Simulation summary

NbWSe₄, free-standing 2D crystal; GGA-PBEsol; average distance from each atom to its closest neighbor 2.536 Å; out-of-plane distance between the outermost atoms 3.399 Å; unit-cell parameter a 3.353 Å; unit-cell parameter b 5.803 Å; mean bond length between the Se site and its 3 nearest neighbours 2.554 Å
hexagonal VMoN₂ (P6₃/mmc), on the lattice of CrMoN2; GGA-PBE; average distance from each atom to its closest neighbor 2.077 Å; mean bond length between the V site and its 6 nearest neighbours 2.047 Å
bct elemental tin (I4/mmm); rev-vdW-DF2; average DOS within approximately ±0.2 eV of the Fermi level 0.537 states/eV per atom; average Fermi velocity 14.81 10⁵ m/s
tetradymite-type Sb₂SeTe₂, +0.8% biaxial strain in the (0001) plane; PBE+D3(BJ); lowest zone-center optical phonon frequency (negative if imaginary) 49.35 cm⁻¹
tetragonal FeF₂ (iron difluoride) (P4₂/mnm), +2% uniaxial strain along [110]; GGA-PBEsol (remark: not the ground state); V/N 12 Å³/atom; vs measured: unstrained FeF2 (P42/mnm): volume = 12.16 Å³/atom (diffraction)
monoclinic MgZn₂O₃ (C2/m); GGA-PBEsol; unit-cell parameter a 15.62 Å; unit-cell parameter b 3.013 Å; unit-cell parameter c 5.199 Å; ρ_calc 5.843 g/cm³; average distance from each atom to its closest neighbor 2.114 Å; β (conventional cell) 109.4 deg
tetragonal Ba₂HfSi₂O₈ (P4bm); r2SCAN+rVV10 (remark: doubtful); hole effective mass m_h* harmonically averaged over directions 4.591 mₑ
hexagonal Ta₄MnS₈ (P6₃/mmc), -1.2% biaxial strain in the (0001) plane; GGA-PBE (remark: doubtful); average DOS within approximately ±0.4 eV of the Fermi level 0.358 states/eV per atom; spin polarization near E_F 27.87 %
monoclinic ScInN₂ (C2/m); GGA-PBEsol; average electron effective mass 0.23 mₑ
orthorhombic SnGeO₄ (Cmmm); PBE+D3; theoretical E_g 0.4 eV
cubic Ba₂ZrTiO₆ (Fm-3m); GGA-PBE; ε_∞ (isotropic average) 5.655; long-wavelength refractive index n_∞ averaged over polarisation directions 2.378; linear birefringence (e-ray index minus o-ray index) 0.000
LiAgF4 (P21/c), +1.5% uniaxial strain along [100]; GGA-PBEsol; V/N 13 Å³/atom
tetragonal NbVO₄ (I-4m2); GGA-PBE; formation energy from the elements -2.5 eV/atom
tetragonal Ge₂HfTiO₆ (P4/mmm); PW91; theoretical E_g 1.3 eV
tetragonal RbCuTaN₂ (P-4m2); WC; average DOS within approximately ±0.2 eV of the Fermi level 0.610 states/eV per atom
ScTaGa2As2 (F222); r²SCAN (remark: doubtful: it includes the strain energy of another functional's geometry); formation energy from the elements -0.4 eV/atom
rhombohedral MgI₂ (magnesium diiodide) (R-3m); GW (G₀W₀@PBEsol); theoretical minimum direct energy gap 5.269 eV
tetragonal Ru₂Ag₂AlAs (P4mm); PET-OMAD-S (machine-learned potential); elastic constant C11 179.5 GPa; elastic constant C12 58.60 GPa; elastic constant C13 107.2 GPa; elastic constant C33 204.3 GPa; elastic constant C44 -48.87 GPa
rhombohedral In₂GaAlSe₆ (R3); PBE+D2; theoretical E_g 0.0 eV
hexagonal Mg₅In (P-62m), -1.5% uniaxial strain along [0001]; LDA (remark: doubtful); average DOS within approximately ±0.2 eV of the Fermi level 0.391 states/eV per atom
monoclinic MoTiCr₂N₄ (P2/m), on the lattice of HfTiCr2N4; LDA (VWN); theoretical E_g 0.0 eV
rock-salt calcium monosulfide (Fm-3m), +1.5% biaxial strain in the (001) plane; r²SCAN (remark: doubtful); average electron effective mass 0.44 mₑ
orthorhombic Mn₄Se₃Te (Pmm2); LDA; maximum local spin moment 3.885 Bohr magnetons
rhombohedral PdCo₃ (R-3m); PET-OMat-S (machine-learned potential); lowest zone-center optical phonon frequency (negative if imaginary) 80.43 cm⁻¹